First-principles data

Compound  Symmetry  System  Functional  V/N [A^3/atom]  lab value
rhombohedral Sr2PaP2  R-3m  -  PBE  31.2  -
rhombohedral K4NaAs2  R-3m  -  r2SCAN+rVV10  32.2  -
Li7Si2O6(AsO4)  P21  -  r²SCAN  10.0  -
orthorhombic LaTl  Cmcm  ISPIN = 1  r²SCAN  33.3  LaTl (Pm-3m): volume 30.49 Å³/atom (diffraction)
tetragonal ordered K0.5Li0.5F  P4/nmm  -  r²SCAN  13.1  -
monoclinic Dy2CoMnO6  P21/m  -  r²SCAN  10.8  -
MnThN2  P4/mmm  -  r²SCAN  13.1  -
NaLiNi2F6  R3  -  r2SCAN+U  10.9  -
tetragonal Cs2Hg6Te7  P42nm  -  r2SCAN+rVV10  37.8  -
Ag3TeBr  R32  -  r2SCAN+rVV10  26.9  -
tetragonal Nb2MoB2  P4/mbm  -  PBE  12.3  -
monoclinic Mn2Fe6S11  C2  -  r²SCAN  21.0  -